Calculated properties

1. ordered InP0.25As0.75 in I-42m, tetragonal: GFN1-xTB (tight binding) polycrystalline longitudinal sound velocity 3.795 km/s, shear sound speed (polycrystalline) 1.740 km/s, Debye temperature (elastic) 193.0 K
2. Si2CGe in P3m1, trigonal, +0.8% uniaxial strain along [11-20]: DFT (PBEsol) N(E) within ~0.2 eV of E_F 0.192 states/eV per atom, tension-positive uniaxial stress 0.697 GPa
3. Fe2MnPtNi4 in Pmm2, orthorhombic: DFT (PBEsol) (remark: not the ground state) density ρ 10.72 g/cm³, avg. NN distance r_NN 2.486 Å, lattice constant a 3.576 Å, b lattice parameter 3.592 Å, c 7.190 Å, mean Mn-site bond distance (CN = 12) 2.557 Å
4. wurtzite H4NF: DFT (PBE) (remark: doubtful) harmonic mean of the directional hole effective masses 7.522 m0
5. Cu2CoMnO4 in I-4m2, -0.5% biaxial strain in the (001) plane: DFT (PBEsol) strain perpendicular to the (001) plane 0.713 %
6. Fe5Rh4Ir in P4/m: DFT (PBE) density ρ 10.75 g/cm³, avg. NN distance r_NN 2.604 Å, lattice constant a 6.730 Å, c 3.013 Å, mean Ir-site bond distance (CN = 8) 2.607 Å
7. W2IrPt in Pmm2, orthorhombic, -2.25% biaxial strain in the (100) plane: MS2 N(E) within ~0.2 eV of E_F 0.506 states/eV per atom, average Fermi velocity 4.939 10⁵ m/s
8. AlNbCSi in R3m: SevenNet-l3i5 (machine-learned potential) (remark: doubtful: it relaxed to a cell whose proportions differ from the given one's by over 8%) shear modulus (VRH average) 52.93 GPa, modulus of elasticity (Hill average) 144.3 GPa, C11 243.6 GPa, C12 124.4 GPa, C13 134.5 GPa, C33 321.5 GPa
9. Cu2GeSe3 in Cc, monoclinic: DFT-LDA (remark: doubtful: it includes the strain energy of another functional's geometry) E_form -0.22 eV per atom [lab value: formation enthalpy -170 kJ/mol (at 298 K, by electromotive force measurements)]
10. L12 TiPd3 in Pm-3m, cubic: DFT (PBEsol) average Fermi velocity 2.579 10⁵ m/s
11. Ti8CN7 in Cmmm, orthorhombic: PW91 N(E) within ~0.4 eV of E_F 0.398 states/eV per atom
12. Hg6SSe2Te3 in P3m1, trigonal, on the lattice of Cd6SSe2Te3: DFT (PBEsol) avg. NN distance r_NN 2.648 Å, mean Hg-site bond distance (CN = 4) 2.701 Å
13. InGa2Al3Sb6 in P31m, trigonal, -3.6% uniaxial strain along [0001], other dimensions held: DFT (PBE) E(ε) − E(0) 13.74 meV/atom, tension-positive uniaxial stress -3.845 GPa
14. fcc Ir in Fm-3m, cubic: DFT (PBE) C44 257.4 GPa [lab value: C44 270 GPa (0 K)]
15. CdMnSe2 in C2/m, monoclinic: DFT (PBE) maximum local spin moment 4.576 μB
16. Nb3Mo3AgAl in Pmm2, orthorhombic, +1.2% uniaxial strain along [010]: r2SCAN meta-GGA lattice constant a 5.082 Å, b lattice parameter 5.173 Å, c 5.055 Å, density ρ 8.766 g/cm³, avg. NN distance r_NN 2.560 Å, distance from molybdenum to the closest atom in its first coordination shell 2.439 Å